{"compound": "Ag₂KS₄Sb", "space_group": "#121", "method": "DFT-r2SCAN", "volumetric mass density [g/cm3]": 4.13, "decomposition energy ΔEd (compound minus competing phases) [meV/atom]": -1, "cohesive energy per atom [eV atom⁻¹]": 3.11}
{"compound": "IrScY₂", "space_group": "#62", "method": "a learned potential, quasi-harmonic to first order, on a structure that the potential relaxed and DFT didn't", "axial thermal expansivity (1/c)(dc/dT) at 300 K from an ML potential [ppm/K]": 2.3}
{"compound": "BaNbO₆RbZr", "space_group": "#216", "method": "DFT-r2SCAN", "volumetric mass density [g/cm3]": 5.94, "cohesive energy per atom [eV atom⁻¹]": 6.36}
{"compound": "Cr3Al2Si4", "space_group": "C2", "method": "DFT-r2SCAN", "volume per atom [Å³/atom]": 12}
{"compound": "Bi₂RbZn₂", "space_group": "#129", "method": "r2SCAN+rVV10", "volumetric mass density [g/cm3]": 7.47, "cohesive energy per atom [eV atom⁻¹]": 2.06, "DOS at EF [per eV per atom]": 0.182}
{"compound": "K3Na3(NO2)Br5", "space_group": "P1", "system": "compare: mixture", "method": "RPBE against the same mixture", "energy above the competing-phase mixture (RPBE) [meV/atom]": 24}
{"compound": "ClO₂Os", "space_group": "#63", "method": "DFT-r2SCAN", "photon-energy span of the hyperbolic band [eV]": 0.88, "chroma C*": 19, "L* colour parameter": 69, "colour coordinate a*": 10, "CIELAB yellow-blue coordinate b*": 16, "lowest plasma energy Ep over electric-field directions [eV]": 0.59}
{"compound": "Ni₃PSi₅", "space_group": "#156", "method": "DFT-r2SCAN", "solar-weighted absorptance of a planar surface [%]": 44, "negative of the ratio of the real to the imaginary part of the permittivity at 532 nm": 0.00, "power reflection coefficient at 532 nm [%]": 49, "visible light transmittance of a film 10 nm thick [%]": 23, "reflectance difference between polarizations at 532 nm [points]": 3}
{"compound": "Na₂O₄PRb", "space_group": "#121", "method": "DFT-HSE06", "theoretical Eg [eV]": 6.1}
{"compound": "Ba₂O₆TaTl", "space_group": "#148", "method": "DFT-r2SCAN", "volume per atom [Å³/atom]": 15}
{"compound": "CuNaTe", "space_group": "#129", "method": "DFT-r2SCAN", "electronic part of the relative permittivity (εel)": 7.50}
{"compound": "alpha-trimagnesium dibismuthide", "space_group": "#164", "expt.": "Mg3Bi2 (amorphous): optical gap = 0.42 eV (film, annealed at 200 K, 40.4 at.% Bi, optical absorption)", "method": "DFT-HSE06", "theoretical Eg [eV]": 0.2}
{"compound": "Ba₂O₅PdTi", "space_group": "#123", "method": "r2SCAN+rVV10", "theoretical smallest direct band-gap energy Eg,dir [eV]": 1.38}
{"compound": "C₂CsO₆Sc", "space_group": "#166", "method": "DFT-HSE06", "remark": "without LO-TO splitting", "top zone-centre optical mode [cm⁻¹]": 1457}
{"compound": "Ac₂MgO₄", "space_group": "#139", "method": "DFT-r2SCAN", "formation energy per atom [eV atom⁻¹]": -3.4}
{"compound": "SbPSe3", "space_group": "P21/m", "method": "DFT-r2SCAN", "formation energy per atom [eV atom⁻¹]": -0.1}
{"compound": "AlInO₄Si", "space_group": "#173", "method": "r2SCAN+rVV10", "theoretical Eg [eV]": 3.6}
{"compound": "B₂F₇Rb", "space_group": "#1", "method": "DFT-r2SCAN", "volume per atom [Å³/atom]": 15}
{"compound": "AcAgO2", "space_group": "R-3m", "method": "r2SCAN+rVV10", "volumetric mass density [g/cm3]": 7.26, "decomposition energy ΔEd (compound minus competing phases) [meV/atom]": 91, "cohesive energy per atom [eV atom⁻¹]": 5.50}
{"compound": "C₂Ga₂HfNb₃", "space_group": "#156", "method": "DFT-r2SCAN", "volume per atom [Å³/atom]": 15}
{"compound": "NaBiF₄ (sodium bismuth tetrafluoride)", "space_group": "#123", "method": "DFT-r2SCAN", "formation energy per atom [eV atom⁻¹]": -2.7}
{"compound": "TbTl", "space_group": "#123", "expt.": "TbTl (Pm-3m): volume = 26.58 Å³/atom (diffraction)", "method": "DFT-r2SCAN", "volume per atom [Å³/atom]": 27}
{"compound": "TlMnCrCl6", "space_group": "F-43m", "method": "r2SCAN+U+rVV10", "electron effective mass for density of states calculations [m₀]": 0.85, "minimum CB to CB+1 separation ΔE_min around the CBM [eV]": 1.33, "m*e along the lightest axis [m₀]": 0.65, "heaviest principal electron mass [m₀]": 0.65, "splitting between the lowest and next conduction bands at the conduction band minimum [eV]": 1.55, "hole DOS mass [m₀]": 6.90}
{"compound": "F₆K₂LiV", "space_group": "#225", "method": "r2SCAN+U", "remark": "the magnetic order is undecided", "net magnetic moment μ [μB per atom]": 0.2}
{"compound": "suolunite (Ca₂Si₂O₅(OH)₂·H₂O)", "method": "DFT-r2SCAN", "formation energy per atom [eV atom⁻¹]": -2.4}
{"compound": "K2LaNb5O15", "space_group": "P4/mbm", "method": "DFT-r2SCAN", "volumetric mass density [g/cm3]": 4.90, "decomposition energy ΔEd (compound minus competing phases) [meV/atom]": -13, "cohesive energy per atom [eV atom⁻¹]": 6.50}
{"compound": "KAcNb2O7", "space_group": "Cmc21", "method": "DFT-r2SCAN", "net magnetic moment μ [μB per atom]": 0.0}
{"compound": "BrCaSi", "space_group": "#194", "method": "r2SCAN+rVV10", "formation energy per atom [eV atom⁻¹]": -1.3}
{"compound": "In₂Te", "space_group": "#164", "method": "linear response in PBEsol", "electron-phonon coupling strength": 0.60}
{"compound": "CaSb₂Zn", "space_group": "#11", "method": "r2SCAN+rVV10", "net magnetic moment μ [μB per atom]": 0.0}
{"compound": "NaCuO₂ (sodium cuprate(III))", "space_group": "#12", "method": "AMSET (r2SCAN's bands fitted to HSE06's, with spin-orbit coupling)", "p-type carrier mobility at 300 K computed with AMSET [cm² V⁻¹ s⁻¹]": 5, "(S²σ)_max for hole doping (AMSET, T = 300 K) [μW/(cm K²)]": 12.1, "S (AMSET, p = 10¹⁹ cm⁻³, T = 300 K) [μV/K]": 471, "electrical conductivity σ computed with AMSET for 10¹⁹ cm⁻³ hole doping at 300 K [S/cm]": 5, "dimensionless figure of merit at 300 K, optimized over hole concentration, for an assumed phonon thermal conductivity": 0.24, "hole drift mobility along the second-best axis at T = 300 K from AMSET [cm² V⁻¹ s⁻¹]": 4}
{"compound": "CsSnI₃ (caesium tin iodide)", "space_group": "#65", "method": "DFT-HSE06", "theoretical smallest direct band-gap energy Eg,dir [eV]": 1.68}